First-principles data

[MACE-MPA-0+D3(BJ) (machine-learned potential)] ordered WS0.5SeTe0.5 (Cm): formation energy per atom = -0.53 eV/atom
[MACE-MPA-0 (machine-learned potential)] LiFe2CuO6 (R32) (remark: not the ground state): mean atomic volume = 10.4 Å3/atom
[DFT (PBEsol)] ordered BaZr0.5Ti0.5O3 (P4/mmm), +1.5% biaxial strain in the (001) plane: strain perpendicular to the (001) plane = -0.832 %
[HSE03] Au3TaSe2Te2 (Cmm2): calculated VBM–CBM gap = 1.32 eV
[DFT (PBE)] Ge3Si (P3m1): calculated VBM–CBM gap = 0.17 eV
[GFN1-xTB (tight binding)] graphite (carbon) (P6_3/mmc), -2.4% biaxial strain in the (0001) plane: softest optical mode frequency at q = 0 (negative if unstable) = 20.81 cm-1
[MACE-MPA-0 (machine-learned potential)] ordered Cd0.5Hg0.5S0.5Se0.5 (R3m) (remark: without LO-TO splitting): highest optical phonon frequency at Γ = 238 cm-1
[DFT (PBEsol)] GeTiO4 (Cmmm), on the lattice of GeSiO4 (remark: without LO-TO splitting): highest optical phonon frequency at Γ = 988 cm-1
[DFT (r2SCAN)] YScSi2O7 (C2), +3.6% biaxial strain in the (001) plane: total (electronic + ionic) dielectric constant = 11.0
[GFN1-xTB (tight binding)] Ga2AlPAs2 (P3m1): elastic stiffness c44 = 28.26 GPa, ν_VRH = 0.276, empirical-model Hv = 4.743 GPa, v_L (polycrystal) = 4.913 km/s, S-wave velocity of the polycrystalline material = 2.731 km/s, Θ_D (elastic) = 319.3 K
[DFT (PBEsol)] hexagonal zinc sulfide, -0.8% biaxial strain in the (0001) plane (remark: without LO-TO splitting): highest optical phonon frequency at Γ = 340 cm-1 [observed: unstrained ZnS (F-43m): highest zone-centre phonon = 278 cm⁻¹ (at 16 K, by Raman scattering)]
[DFT (r2SCAN)] NbWMo2S8 (P3m1) (remark: doubtful: it includes the strain energy of another functional's geometry): formation energy per atom = -1.02 eV/atom
[DFT (r2SCAN)] ordered Sn0.25Si0.25Ge0.5O2 (C2/m), C2/m order with 33% unlike pairs: crystal density = 6.022 g cm⁻³, avg. NN distance r_NN = 1.843 angstrom, lattice constant a = 12.54 angstrom, length of lattice vector b = 5.830 angstrom, cell length c = 8.897 angstrom, lattice parameter β (conventional cell) = 134.6 degrees
[PBE+D3(BJ)] TiSSe (P3m1): elastic stiffness c13 = 14.94 GPa, elastic stiffness c33 = 52.98 GPa, elastic stiffness c44 = 20.24 GPa
[DFT (PBEsol)] γ-copper(I) bromide: modulus of rigidity (Hill average) = 12.63 GPa, isotropic Young's modulus in the Voigt–Reuss–Hill (VRH) scheme = 35.17 GPa, elastic stiffness c44 = 18.98 GPa, S-wave velocity of the polycrystalline material = 1.521 km/s, Θ_D (elastic) = 183.3 K [observed: C44 = 14.7 GPa, Debye temperature = 207 K (300 K)]
[SevenNet-0 (machine-learned potential)] Sr2ZrMnO6 (P4/mmm) (remark: not the ground state): compression modulus = 138 GPa
[DFT-LDA] zinc-blende aluminum nitride: calculated E_g^dir = 4.385 eV [observed: AlN (F-43m): smallest direct gap = 5.93 eV (film, spectroscopic ellipsometry)]
[PET-OMat-S (machine-learned potential)] Sn4S5Se3 (Cm), -1.5% biaxial strain in the (001) plane, other dimensions held: E(ε) − E(0) = 3.395 meV/atom, half-trace of the in-plane stress tensor (compression negative) = -1.491 GPa
[DFT (PBE)] ordered Hf0.6Zr0.4N (C2/m), -2.4% uniaxial strain along [001], other dimensions held: avg. NN distance r_NN = 2.221 angstrom, distance from hafnium to the closest atom in its first coordination shell = 2.202 angstrom, d_max from Hf to its first coordination shell = 2.280 angstrom
[DFT (PBEsol)] LiAg2Sn (P4_2/mmc): mean density of states in a window of roughly ±0.4 eV centred on E_F = 0.243 states/eV per atom, highest Γ-point phonon frequency of the simulation cell = 382.2 cm-1, ΔE relative to the Fm-3m configuration = 91.70 meV/atom
[DFT-LDA] PbSnSTe (C2/m), -1% uniaxial strain along [010]: mean atomic volume = 27.2 Å3/atom
[DFT (PBE)] Zr3Ge3N8 (R3) (remark: doubtful): average high-frequency dielectric constant = 7.287, directionally averaged long-wavelength refractive index = 2.699
[DFT (PBEsol)] LaIr3GeSi (P6/mmm), -4.5% biaxial strain in the (0001) plane, other dimensions held: avg. NN distance r_NN = 2.518 angstrom, distance from lanthanum to the closest atom in its first coordination shell = 3.089 angstrom, d_max from La to its first coordination shell = 3.752 angstrom
[DFT-LDA] PbGeO2 (Cmc21) (remark: doubtful: it includes the strain energy of another functional's geometry): formation energy per atom = -1.28 eV/atom